Calculated properties

Crystal & Space group & Case & Functional & Remark & Highest-frequency Γ mode without LO–TO splitting [1/cm] & lab value \\
\hline
CaIr2SiGe & I4mm & - & N12 & without LO-TO splitting & 416 & - \\
Sr6SnSiNF & F-43m & - & HSE06 & without LO-TO splitting & 395 & - \\
Li3BN2 & P42/mnm & external pressure of 15 GPa & LDA & without LO-TO splitting & 1838 & - \\
CoCuAu8 & Cmmm & - & EAM (force field) & not the ground state; without LO-TO splitting & 192 & - \\
MgIn2Se4 & I-4 & - & PBEsol & without LO-TO splitting & 287 & - \\
Co3NiRu4 & Im-3m & using the Co3NiMn4 cell parameters & MACE-MPA-0 (machine-learned potential) & without LO-TO splitting & 266 & - \\
wurtzite InAs & P63mc & uniaxial strain ∥ [11-20]: +2% & GFN1-xTB (tight binding) & without LO-TO splitting & 231 & InAs (P63mc): highest zone-centre phonon 217.2 cm⁻¹ (nanostructure, 78 K, Raman scattering) \\
Ba6SrCa2Zn3 & Cmm2 & +3% (001) biaxial strain, out-of-plane dimension fixed & PBEsol & without LO-TO splitting & 138 & - \\